Compound & Space group & System & Functional & Remark & Ionization energy [eV] & observed \\
\hline
orthorhombic KCNS(010) & - & slab thickness = 16.4 Å & DFT-PBE & - & 5.93 & - \\
MgSnI5Br & - & sheet & DFT (LDA) & doubtful & 6.64 & - \\
BiSbTe$_{3}$ & - & isolated sheet & HSE06@PBE & - & 5.29 & - \\
w-BN & P63mc & (11-20) surface, 5.1 Å film & HSE06@PBE & - & 7.47 & - \\
MoSeTe & R3m & sheet, 3 layers & PBE+D3(BJ) & doubtful & 5.35 & - \\
scheelite-type CaMoO$_{4}$(001) & I4$_{1}$/a & slab thickness = 11.6 Å & DFT-PBEsol & - & 7.51 & - \\
LiYS2 & R-3m & (11-20) surface, 5.8 Å film & HSE06@PBE & - & 5.07 & - \\
α-SnO & P4/nmm & isolated sheet, thickness of 3 layers & PBE+D3(BJ) & - & 4.28 & SnO (P4/nmm): ionisation energy = 4.65 eV (film, p-type, measured in air, photoelectron spectroscopy in air) \\
ordered Si$_{0.5}$Ge$_{0.25}$Sn$_{0.25}$(11$\bar{2}$0) & P3m1 & H-passivated thin film, t = 6.1 Å & AM05 & - & 4.92 & - \\
In3Al2P5 & R3m & (11-20) surface, 6.1 Å film & DFT-PBEsol & - & 5.43 & - \\
TiSSe & P6$_{3}$mc & isolated sheet, thickness of 2 layers & DFT-PBE & doubtful & 6.19 & - \\
InI & Cmcm & (001) surface, 14.1 Å film & SCAN & - & 5.34 & - \\
alpha-MgH$_{2}$(001) & P4$_{2}$/mnm & slab thickness = 12.0 Å & DFT-r2SCAN & - & 5.72 & - \\
WSeTe & - & neutral Te vacancy defect in a sheet, 36-atom simulation cell & DFT-PBE & doubtful & 4.84 & - \\
Zn$_{3}$SeTe$_{2}$(11$\bar{2}$0) & P3m1 & slab thickness = 4.3 Å & RPBE+D3 & - & 5.42 & - \\
InGaAlP3 & P3m1 & (11-20) surface, 4.0 Å film & DFT-PBEsol & - & 5.70 & - \\
ordered Ga$_{0.5}$Al$_{0.5}$P$_{0.25}$As$_{0.75}$(11$\bar{2}$0) & R3m & slab thickness = 5.9 Å & DFT (LDA) & - & 5.45 & - \\
Ba$_{2}$CdAs$_{2}$(100) & Cmc2$_{1}$ & slab thickness = 4.6 Å & WC & - & 2.53 & - \\
monoclinic As$_{2}$Te$_{3}$(100) & - & slab thickness = 20.9 Å & HSE06@PBE & - & 5.05 & - \\
ordered Sn$_{0.5}$Ge$_{0.5}$O$_{2}$(100) & Cmmm & slab thickness = 12.9 Å & HSE06@PBE & - & 9.34 & - \\
InP(110) & - & slab thickness = 6.2 Å & HSE06@PBE & - & 5.59 & ionisation energy = 5.68 eV (single crystal, (110) face, photoelectric threshold) \\
3R-WS2 & R3m & sheet, 2 layers & rVV10 & doubtful & 5.32 & WS2 (R3m): ionisation energy = 5.74 eV (film, 1 layer) \\
W$_{3}$S$_{4}$Se$_{2}$ & Cm & isolated sheet, layer count 1 & rev-vdW-DF2 & doubtful & 5.45 & - \\
ordered GaSe$_{0.5}$S$_{0.5}$ & R3m & isolated sheet, thickness of 3 layers & r2SCAN+D3(BJ) & doubtful & 6.06 & - \\
ordered Ga$_{0.25}$Al$_{0.75}$P$_{0.75}$As$_{0.25}$(11$\bar{2}$0) & R3m & slab thickness = 9.7 Å & DFT (LDA) & - & 5.66 & - \\
hexagonal diamond Si(11$\bar{2}$0) & - & H-passivated thin film, t = 9.5 Å & DFT-PBE & - & 4.76 & - \\
Ga$_{3}$AsSb$_{2}$(100) & I$\bar{4}$m2 & slab thickness = 4.2 Å & DFT (LDA) & - & 5.02 & - \\
NaBiS$_{2}$(11$\bar{2}$0) & R$\bar{3}$m & slab thickness = 4.0 Å & DFT-PBE & - & 4.83 & - \\
CaMgF$_{4}$(010) & Cmmm & slab thickness = 7.1 Å & DFT-PBE & - & 8.52 & - \\
alpha-cristobalite GeO$_{2}$(001) & P4$_{1}$2$_{1}$2 & slab thickness = 5.5 Å & DFT-PBEsol & - & 8.17 & - \\
BiSb3Se2S2Te2 & - & sheet & DFT-PBE & - & 5.77 & - \\
wurtzite MgO(10$\bar{1}$0) & P6$_{3}$mc & slab thickness = 5.7 Å & DFT-PBEsol & - & 5.62 & MgO (Fm-3m): ionisation energy = 6.7 eV (MIES) \\